Task: estimate the SevenNet-l3i5 (machine-learned potential) result for Ta6AuPd in Pm-3.
Answer: lowest zone-center optical phonon frequency (negative if imaginary) 31.17 cm-1

Task: estimate the PET-MAD-S 1.6 (machine-learned potential) result for Pd2CuIn in P-6m2.
Answer: lowest zone-center optical phonon frequency (negative if imaginary) 133.3 cm-1

Task: estimate the DFT (PBE) result for Ga2AlAs3 in Cm, monoclinic (-1.5% uniaxial strain along [100]).
Answer: lattice parameter along the a axis 20.82 Å, unit-cell edge length b 4.095 Å, unit-cell parameter c 7.036 Å, crystal density 4.575 g cm⁻³, ⟨dNN⟩ 2.477 Å and shortest As–neighbor distance in the first coordination shell 2.467 Å

Q: What does GFN1-xTB (tight binding) give for 2H-indium(III) arsenide (-1% uniaxial strain along [1-100])?
A: The mean atomic volume is 28.0 Å³/atom.
In experiments on unstrained InAs (F-43m), the volume is 27.79 Å³/atom (diffraction).

Task: estimate the DFT (PBE) result for PtPd2Ni3Si3 in Pm, monoclinic (-1% biaxial strain in the (001) plane).
Answer: maximum first-shell bond length around palladium 2.983 Å and strain perpendicular to the (001) plane 1.318 %

Task: estimate the DFT (PBEsol) result for WMoSi4 in P4/mmm, tetragonal.
Answer: mean atomic volume 13.3 Å³/atom

Q: What does rVV10 give for AlB3N4 in Imm2, orthorhombic?
A: The computed direct gap Eg,dir is 2.916 eV.

Q: What does RPBE give for TiHf2NbO8 in P2, monoclinic?
A: The net magnetic moment μ is 0.07 μB per atom.

Q: What does DFT (PBE) give for V5B2Si in I4/mcm?
A: The maximum spin magnetic moment on a single atom is 0.000 Bohr magnetons.

Task: estimate the r2SCAN meta-GGA result for Cu2GaAlSe4 in I-4, tetragonal.
Answer: computed direct gap Eg,dir 0.989 eV

Task: estimate the LDA (VWN) result for cubic SnHfO3 (at 3 GPa).
Answer: computed energy band gap 1.71 eV

Q: What does r2SCAN meta-GGA give for Co3Fe in Pm-3m?
A: The enthalpy of formation is -0.04 eV per atom.

Task: estimate the Stillinger-Weber (force field) result for Zn6SSe4Te in P3m1.
Answer: lowest zone-center optical phonon frequency (negative if imaginary) 36.39 cm-1

Task: estimate the r2SCAN meta-GGA result for NaBiSe2 in R-3m, rhombohedral.
Answer: enthalpy of formation -0.86 eV per atom

Q: What does DFT (PBEsol) give for Ba3Sn2Te7 in I4/mmm, tetragonal (at 2 GPa)?
A: The mean atomic volume is 34.3 Å³/atom.

Task: estimate the DFT (PBEsol) result for Au3In3N2Sb2 in P4mm (at 1 GPa).
Answer: relative volume change -1.492 %